Computed values

PET-MAD-S 1.6 (machine-learned potential) gives perovskite Ti3AlN (pressurized to 6 GPa) a mean atomic volume of 13 Å³ per atom. Tersoff (force field) predicts that wurtzite Si0.5Ge0.5 has a mean atomic volume of 21 Å³ per atom. GFN1-xTB (tight binding) predicts that ordered MoS1.5Se0.5 [P3m1] (remark: doubtful: it relaxed to a cell whose proportions differ from the given one's by over 8%) has a mean atomic volume of 18 Å³ per atom. SCAN gives SnSi3O8 [Cmmm] a mean atomic volume of 9 Å³ per atom. DFT (PBEsol) predicts that ordered NiGe0.125Si0.875 [Pm] has a mean atomic volume of 12 Å³ per atom. PET-OMAD-S (machine-learned potential) gives SrCa2F6 [I4/mmm] (under uniaxial strain of +1.5% in the [100] direction) a mean atomic volume of 14 Å³ per atom. PBE+D3 gives ordered In0.5Ga0.5S [P63mc] a mean atomic volume of 24 Å³ per atom. DFT (r2SCAN) gives V3Ga [Cmmm] a mean atomic volume of 14 Å³ per atom. DFT (PBE) gives Cu3Ag3Sn2 [P4mm] a mean atomic volume of 17 Å³ per atom. DFT (PBEsol) gives Al4PAs2Sb [Aem2] a mean atomic volume of 24 Å³ per atom. DFT (PBE) gives SrCO3 [Pnma] a mean atomic volume of 15 Å³ per atom. Experimentally, SrCO3 (Pnma) has a volume of 12.76 Å³/atom (diffraction). MACE-MPA-0 (machine-learned potential) predicts that ZrOS [I-4m2] has a mean atomic volume of 19 Å³ per atom. In the lab, ZrOS (P213) shows a volume of 15.40 Å³/atom (diffraction). DFT (PBEsol) gives ordered CdSe0.5Te0.5 [P2] a mean atomic volume of 27 Å³ per atom. Tersoff (force field) gives Ge5Si [P3m1] (+2% (0001) biaxial strain) a mean atomic volume of 23 Å³ per atom. PBE+U predicts that BaErFe4O7 [P1] has a mean atomic volume of 14 Å³ per atom. DFT (PBEsol) predicts that ordered W0.75Mo0.25O3 [I4mm] (under uniaxial strain of -0.8% in the [110] direction) has a mean atomic volume of 14 Å³ per atom. PET-OMat-S (machine-learned potential) predicts that Mn5Si3 [P63/mcm] (-3% (0001) biaxial strain) has a mean atomic volume of 11 Å³ per atom. In the lab, unstrained Mn5Si3 (P63/mcm) shows a volume of 12.44 Å³/atom (diffraction). DFT (PBE) gives Hf2ZrTiO8 [C222] a mean atomic volume of 14 Å³ per atom. PET-OMat-S (machine-learned potential) predicts that VAu4 [I4/m] (remark: not the ground state) has a mean atomic volume of 17 Å³ per atom. PBE+U predicts that AgCoGe2O6 [C2/c] has a mean atomic volume of 12 Å³ per atom. DFT-LDA gives HMnO2 [P21/c] a mean atomic volume of 7 Å³ per atom. Experiment gives HMnO2 (Pnma) a volume of 8.72 Å³/atom (diffraction). PET-OMat-S (machine-learned potential) gives InGaO3 [R32] (-0.75% (0001) biaxial strain) a mean atomic volume of 12 Å³ per atom. As measured, unstrained InGaO3 (P63/mmc) has a volume of 11.42 Å³/atom (diffraction). DFT (PBE) gives ZrTiN2 [R-3m] a mean atomic volume of 11 Å³ per atom. EAM (force field) predicts that TaW3Ag [Cm] (under uniaxial strain of +2% in the [001] direction) has a mean atomic volume of 17 Å³ per atom. DFT (r2SCAN) predicts that ordered ZrS0.25Se1.75 [C2] has a mean atomic volume of 34 Å³ per atom. rev-vdW-DF2 gives ordered TiSe0.5Te1.5 [P3m1] a mean atomic volume of 27 Å³ per atom. SevenNet-l3i5 (machine-learned potential) predicts that Hf2V3N5 [R-3m] (+1.6% (0001) biaxial strain) has a mean atomic volume of 10 Å³ per atom. DFT (PBE) gives Li8HfO6 [R-3] a mean atomic volume of 9 Å³ per atom. DFT (PBE) predicts that MnPd2Sb [P4/mmm] (ferromagnetic) has a mean atomic volume of 17 Å³ per atom. Measurements on MnPd2Sb (Fm-3m) find a volume of 16.57 Å³/atom (diffraction). EAM (force field) predicts that Fe6PtNi [P4/mmm] (under uniaxial strain of -1.5% in the [110] direction) (remark: doubtful: it relaxed to a cell whose proportions differ from the given one's by over 8%) has a mean atomic volume of 11 Å³ per atom. GFN1-xTB (tight binding) gives Sn2Si [Imma] (under uniaxial strain of +0.5% in the [010] direction) a mean atomic volume of 29 Å³ per atom. DFT (PBEsol) predicts that TiCu [P-6m2] (-1.6% (0001) biaxial strain) has a mean atomic volume of 14 Å³ per atom. When unstrained TiCu (P4/mmm) is measured, the volume is 14.08 Å³/atom (diffraction).